| formula | symmetry | functional | remark | net magnetization [Bohr magnetons per atom] | experiment |
|---|---|---|---|---|---|
| double perovskite barium nickel tungstate | - | HSE | in its own antiferromagnetic order | 0.00 | - |
| CaC2-type gadolinium dicarbide | - | revPBE+D3 | in its own antiferromagnetic order | 0.00 | - |
| Mo5Ge3 | P63/mcm | r2SCAN+rVV10 | in its own antiferromagnetic order | 0.00 | - |
| SmRh2 | Fd-3m | PBE+D3 | 4f moments left out | 0.00 | saturation moment per atom 0.177 μB (cubic Laves) |
| thulium nickel borocarbide | I4/mmm | vdW-DF2 | 4f moments left out | 0.00 | - |
| Heusler Co$_{2}$MnGe | - | RPBE | - | 1.25 | saturation moment per atom 1.267 μB (5 K, SQUID magnetometry) |
| FeSi-type chromium monosilicide | - | optB88-vdW | - | 0.14 | - |
| EuPO4 | P21/c | BLYP | - | 1.00 | - |
| manganese phosphorus trisulfide | C2/m | LAK | in its own antiferromagnetic order | 0.00 | - |
| RuO2 | Pa-3 | revPBE+D3 | - | 0.00 | - |
| WAl$_{4}$ intermetallic | Cm | r2SCAN+rVV10 | - | 0.00 | - |
| β-pyrochlore KOs$_{2}$O$_{6}$ | - | SCAN | in its own antiferromagnetic order | 0.00 | - |
| α-manganese sulfate | - | rev-vdW-DF2 | in its own antiferromagnetic order | 0.00 | - |
| chalcopyrite manganese germanium diarsenide | - | r²SCAN | in its own antiferromagnetic order | 0.00 | - |
| L12 Fe3Pt | Pm-3m | revPBE | - | 2.17 | saturation moment per atom 2.2 μB (Cu3Au (L1_2) type, ordered, extrapolated to 0 K, magnetization) |
| Fe3Al2Si4 | Cmcm | optB86b-vdW | - | 0.00 | - |
| tantalum trichloride | C2/m | optB86b-vdW | - | 0.00 | - |
| L21-Ni$_{2}$TiAl | - | RPBE | - | 0.00 | - |
| chromium germanide (Cr$_{5}$Ge$_{3}$) | I4/mcm | HSEsol | in its own antiferromagnetic order | 0.00 | - |
| T′-Nd2CuO4 | I4/mmm | revPBE | 4f moments left out | 0.00 | - |
| tetravanadium heptoxide | P-1 | GGA-PBE | - | 0.55 | - |
| CeRh3 | Pm-3m | optB86b-vdW | - | 0.00 | - |
| gadolinium cuprate | I4/mmm | HSE06+D3 | in its own antiferromagnetic order | 0.00 | - |
| C14 Laves phase TiCr$_{2}$ | - | PBE+D3 | - | 0.00 | - |